Cu3SiTe4 (space group I-42m), substitutional lithium impurity at the copper site (site 2 of 2), 1 in every 12 substituted
functional: SevenNet-0 (machine-learned potential)
substitution energy: -1.08 eV

Al4Ta7ZrC4 (space group Cm)
functional: GGA-PBEsol
density of states within about 0.4 eV of the Fermi level: 0.321 states/eV per atom
energy of mixing from Ta2AlC and Zr2AlC in the P63/mmc structure: -8.021 meV/atom

AlNdH6 (space group R-3m)
functional: HSE
density of states within about 0.2 eV of the Fermi level: 0.360 states/eV per atom
spin polarisation near the Fermi level: 100 %
largest spin moment on one atom: 2.958 μB

TiZrHf4N4O6 (space group Cm)
functional: HSE
remark: doubtful: it includes the strain energy of another functional's geometry
energy of mixing from Hf2TiN2O3 and Hf2ZrN2O3 in the Amm2 structure: 3.990 meV/atom

eta2-CuAl, neutral vacancy on the copper sublattice (site 2 of 3), 30-atom supercell
functional: revTPSS
density of states within about 0.4 eV of the Fermi level: 0.212 states/eV per atom

kesterite ZnCu2GeS4, substitutional palladium impurity at the copper site (site 1 of 2), 1 in every 8 substituted
functional: r²SCAN
remark: doubtful
net spin moment of the cell: 0.406 μB
largest spin moment on one atom: 0.193 μB

wolframite-type MgMoO4 (space group P2/c), Ag substituting for Mo, 25% Ag
functional: LDA
calculated widest gap near the Fermi level: 1.163 eV
calculated gap between filled and empty levels: 0.000 eV
experiment: MgMoO4 (C2/m): optical gap = 4.97 eV (the energy at which the edge's Urbach tails converge, from 100 to 500 K, by optical absorption, on a single crystal)

Ga2Rh2Sr (space group Cmme), substitutional aluminum impurity at the gallium site (4-fold site), 1 in every 12 substituted
functional: r²SCAN
lattice constant a: 6.160 Å
lattice constant b: 6.164 Å
lattice constant c: 10.00 Å
mean distance from the doped site to its 4 nearest neighbours: 2.487 Å
change in volume per atom: -0.018 %

CsHSe (space group P21/m), (110) surface, 10.8 Å film
functional: GGA-PBEsol
electron affinity: 1.56 eV

In2ZrSe3 (space group P21/m), sheet, 1 layer
functional: r2SCAN+rVV10+SOC
remark: doubtful: it includes the strain energy of another functional's geometry
formation energy: -0.89 eV per atom

Hg3BeS4(100) (space group I-42m), 5.6 Å thick layer
functional: r2SCAN+D3(BJ)
ionization potential: 6.30 eV

AuScBaTe3 (space group Cmcm), substitutional sulfur impurity at the tellurium site (3-fold site), 1 in every 18 substituted
functional: r²SCAN
substitution energy: -0.57 eV

La2Sr2O5(001) (space group Cmce), 10.2 Å thick layer
functional: r2SCAN+D3(BJ)-ATM
ionization potential: 3.97 eV

Cd2Cu2Cs2SeS3 (space group Cm)
functional: r²SCAN
remark: doubtful: the cell and its end members may not have kept one structure
energy of mixing from CsCuCdSe2 and CsCuCdS2 in the Cmme structure: 1.538 meV/atom

Al2Cr(001) (space group I4_1/amd), 17.3 Å thick layer
functional: LDA
remark: doubtful: it includes the strain energy of another functional's geometry
surface energy: 1.91 J/m²

Mo5B2P (space group I4/mcm)
functional: r²SCAN
density of states within about 0.4 eV of the Fermi level: 0.614 states/eV per atom
shear modulus (Hill average): 132.7 GPa
Young's modulus (Hill average): 345.5 GPa
elastic constant C11: 489.3 GPa
elastic constant C12: 178.9 GPa
elastic constant C13: 225.9 GPa

BiHg6Ag2SbO12 (space group R-3)
functional: SevenNet-l3i5+D3(BJ) (machine-learned potential)
elastic Debye temperature: 195.8 K

Nb3MgO8 (space group Cm), substitutional chlorine impurity at the oxygen site (site 2 of 8), 6.25% Cl doping
functional: r²SCAN
lattice constant a: 13.16 Å
lattice constant b: 3.883 Å
lattice constant c: 6.822 Å
mean distance from the doped site to its 3 nearest neighbours: 2.476 Å
change in volume per atom: 4.776 %

Ca6Ba(10-10) (space group R-3), 4.7 Å thick layer
functional: GGA-PBEsol
density of states within about 0.2 eV of the Fermi level: 1.930 states/eV per atom

AlV3Zr2 (space group R-3m), substitutional tin impurity at the aluminum site, 1 in every 4 substituted
functional: HSE
substitution energy: -0.26 eV

Sn2PtLa2(010) (space group C2/m), 9.3 Å thick layer
functional: BEEF-vdW
calculated band gap: 0.00 eV

Mn2TaS6 (space group C2/m)
functional: r2SCAN+rVV10
density of states within about 0.2 eV of the Fermi level: 0.497 states/eV per atom
spin polarisation near the Fermi level: 11.51 %
largest spin moment on one atom: 3.041 μB

Ga3NPSb (space group P3m1)
functional: HSE
density of states within about 0.2 eV of the Fermi level: 0.115 states/eV per atom

In3AuPt2La3 (space group P-62m)
functional: HSE12s
volume: 24.4 Å³ per atom